[DFT-HSE06] triclinic Sr₈Ca₈Y₇Ru₈O₄₈B (P1): calculated VBM–CBM gap = 2.32 eV
[DFT-r2SCAN] orthorhombic VTaO₄ (Cmmm): calculated VBM–CBM gap = 0.64 eV
[DFT-HSE06] Mg2MnN2 (C2/m): calculated VBM–CBM gap = 0.18 eV
[DD-r²SCANH with spin-orbit coupling] tetragonal Sn₂CdMgP₄ (I-4): calculated VBM–CBM gap = 1.87 eV
[DFT-HSE06] NaScTe2 (R-3m): calculated VBM–CBM gap = 1.42 eV; vs observed: band gap = 1.2 eV (powder, optical absorption)
[rev-vdW-DF2] orthorhombic RhIn₃S₆ (Fdd2): calculated VBM–CBM gap = 0.62 eV
[DFT-HSE06] Ti3B8O6N8 (P21): calculated VBM–CBM gap = 3.02 eV
[DFT-r2SCAN] triclinic Cd₈Mn₇Hf₆ (P-1): calculated VBM–CBM gap = 0.00 eV
[DFT-HSE06] trigonal ReZnSbO₇ (P-3): calculated VBM–CBM gap = 4.34 eV
[DFT-HSE06] monoclinic HfAl₃₉N₄₀ (Cm): calculated VBM–CBM gap = 1.20 eV
[DFT-HSE06] tetragonal GaNaTe₂ (I4/mcm): calculated VBM–CBM gap = 0.86 eV
[r²SCANh] tetragonal Be₅CN₂ (I-4m2): calculated VBM–CBM gap = 3.06 eV
[DFT-r2SCAN] trigonal SiB₃₈N₃₇ (P3): calculated VBM–CBM gap = 1.36 eV
[r²SCAN+rVV10] orthorhombic Bi₃In₃Hf₁₂Cs (Amm2): calculated VBM–CBM gap = 0.00 eV
[DFT-HSE06] tetragonal Cu₂BaO₄ (I4₁/a): calculated VBM–CBM gap = 2.23 eV
[DFT-HSE06] tetragonal cesium monosilicide (CsSi) (P4₂/nmc): calculated VBM–CBM gap = 2.20 eV